Simulation summary

IrPd3 in I4/mmm, (100) surface, 7.8 Å film by DFT-LDA -> computed bandgap 0.00 eV
Mn3Sn2 (10-11) in R-3m, #166, 4.5 Å thick film by GGA-PBEsol (remark: not the ground state; doubtful: the cells may be in different spin or electronic states, so their differences needn't come from the stated change) -> shortest nearest-neighbor distance 2.351 Å
AgCuAl in P21/m, (001) surface, 8.2 Å film by GGA-PBEsol -> surface energy 1.45 J/m^2
BaHgS4Sn in Ama2, #40, lead substituting for barium, substituted fraction x = 1/4 by HSE -> computed largest gap near E_F 3.002 eV, computed gap between the highest occupied and lowest unoccupied levels 3.002 eV; vs measured: undoped BaHgS4Sn (Ama2): band gap = 2.77 eV (powder)
ilmenite-type zinc metasilicate, chromium substituting for silicon, substituted fraction x = 1/8 by r²SCAN -> lattice parameter a 4.786 Å, lattice constant c 13.78 Å, avg. dopant–NN distance (6 neighbors) 1.911 Å, ΔV/V (per-atom volumes) 1.256 %
TaW2Mo in F-43m, (110) surface, 4.5 Å film by GGA-PBEsol -> electron work function 4.57 eV
Al3Fe4, (001) slab, approximately 10 Å thick, {100} in cubic notation by PBEsol+SOC -> total magnetic moment per atom 1.11 μB/atom
Cd3Cl8K3O in P1, #1, dopants far apart by HSE (remark: doubtful: it includes the strain energy of another functional's geometry) -> energy change ΔE on forming the pair from isolated defects 0.221 eV
F4H4O2RbV in C2/c, #15, neutral fluorine vacancy (site 2 of 2), supercell size: 24 atoms by MS-PBEl -> total magnetic moment per cell 5 μ_B, max. atomic spin moment m_s 2.548 μ_B
NaY2AgSe4 in P2/m, neutral Ag-on-Se antisite (next to 1 Ag, 2 Na and 3 Y), 32-atom cell by r²SCAN -> average outward movement of the atoms coordinating the defect site 0.091 Å, maximum displacement of a host atom from its unrelaxed position 0.153 Å
Ca2Ir3RuSi4 in P-4m2, #115, palladium substituting for ruthenium, substituted fraction x = 1/4 by PET-OMat-S (machine-learned potential) -> ΔE_sub -0.38 eV
TiRhZn in P-3m1 by r2SCAN+rVV10 -> average volume per atom 14.3 Å^3/atom
Ti2Sn in I4/mmm, (001) surface, 18.0 Å film by HSE -> electron work function 3.75 eV
Zn3Zr2 (100) in Fdd2, #43, 6.9 Å thick film by optPBE-vdW -> DOS within ~0.2 eV of E_F 1.142 states/eV per atom
ordered W0.5Mo0.5Ge (11-20) in P-6m2, #187, 11.1 Å thick film by GGA-PBEsol -> DOS within ~0.2 eV of E_F 0.455 states/eV per atom
BaPd8P2 in C2/m, (001) surface, 7.5 Å film by r²SCAN -> computed bandgap 0.00 eV